{"formula": "RuIr2Co2", "sg": "P-3m1, trigonal", "case": "(10-10) slab, 6.9 Å film", "xc": "LDA", "net magnetization [μB/atom]": 0.7}
{"formula": "CrCo3Rh5", "sg": "Imm2", "xc": "PBEsol", "remark": "doubtful", "net magnetization [μB/atom]": 0.3}
{"formula": "MnPd4Al5", "sg": "P4/mmm, tetragonal", "case": "(110) slab, 4.3 Å film", "xc": "PBEsol", "net magnetization [μB/atom]": 0.3}
{"formula": "Co2Ag2Cu", "case": "film with its surfaces parallel to the (001) planes, about 11 Å thick (on the ordered crystal's own axes)", "xc": "TM", "net magnetization [μB/atom]": 0.7}
{"formula": "VPd3", "sg": "P63/mmc, hexagonal", "case": "(0001) slab, 6.6 Å film", "xc": "r²SCAN", "net magnetization [μB/atom]": 0.5}
{"formula": "Cr2Pd2C", "sg": "R-3m, rhombohedral", "case": "(10-11) slab, 7.2 Å film", "xc": "HSEsol", "net magnetization [μB/atom]": 1.2}
{"formula": "GdS2", "sg": "P21/c, monoclinic", "case": "(001) slab, 3.9 Å film", "xc": "HSE06", "net magnetization [μB/atom]": 2.3}
{"formula": "ZrMnGe2", "sg": "P4/nmm, tetragonal", "case": "(101) slab, 10.4 Å film", "xc": "LDA", "net magnetization [μB/atom]": 0.7}
{"formula": "BaCoTe2O8", "sg": "C2/m, monoclinic", "xc": "mTASK", "net magnetization [μB/atom]": 0.2}
{"formula": "Gd3CuO6", "sg": "P-1, triclinic", "case": "(110) slab, 5.9 Å film", "xc": "HISS", "net magnetization [μB/atom]": 2.1}
{"formula": "KUF6", "sg": "R-3, rhombohedral", "case": "(11-20) slab, 11.5 Å film", "xc": "PBEsol+SOC", "net magnetization [μB/atom]": 0.1}
{"formula": "Co2Zn2Ga", "sg": "P4/mbm, tetragonal", "case": "(100) slab, 5.9 Å film", "xc": "r²SCAN", "remark": "doubtful: this method may have relaxed the cell to another structure than the given one", "net magnetization [μB/atom]": 0.6}
{"formula": "Rh3Ni7", "sg": "C2/m, monoclinic", "case": "(100) slab, 12.7 Å film", "xc": "r²SCAN", "net magnetization [μB/atom]": 0.9}
{"formula": "CeSb", "sg": "Fm-3m, cubic", "xc": "PBEsol+SOC", "net magnetization [μB/atom]": 0.3, "measured": "saturation moment per atom 1 μB (field-aligned paramagnetic phase above the 1/3 plateau, single crystal, SQUID magnetometry)"}
{"formula": "EuHgPb", "sg": "P63mc, hexagonal", "xc": "HSE06", "net magnetization [μB/atom]": 2.3}
{"formula": "MnCuGa", "sg": "P63/mmc, hexagonal", "case": "(10-10) slab, 10.6 Å film", "xc": "BEEF-vdW", "net magnetization [μB/atom]": 1.1}